Computed values

L12 Ni3Fe [Pm-3m], Si substituting for Ni, 1 in 24; r2SCAN+rVV10 (remark: doubtful: it includes the strain energy of another functional's geometry); substitution energy -0.50 eV
Nb3Rh(110) surface [Fm-3m], t_film = 9.0 Å; HSE06 hybrid DFT; calculated band gap 0.00 eV; vs lab value: bulk Nb3Rh (Pm-3n): band gap 0 eV (a metal, no gap)
ordered Mg0.4Hg0.2Zn0.4Se [I-4m2], P substituting for Se (P_Se) (next to 4 Mg), site fraction 1/25; r2SCAN meta-GGA; lattice constant a 4.129 Å; lattice constant c 29.73 Å; mean distance from the doped site to its 4 nearest neighbours 2.470 Å; change in volume per atom -0.284 %
Y2Pt5Cu5 [Pmmm], neutral Pt-on-Y antisite (6-fold site), 24-atom cell; r2SCAN+SOC; density of states within about 0.4 eV of the Fermi level 0.515 states/eV per atom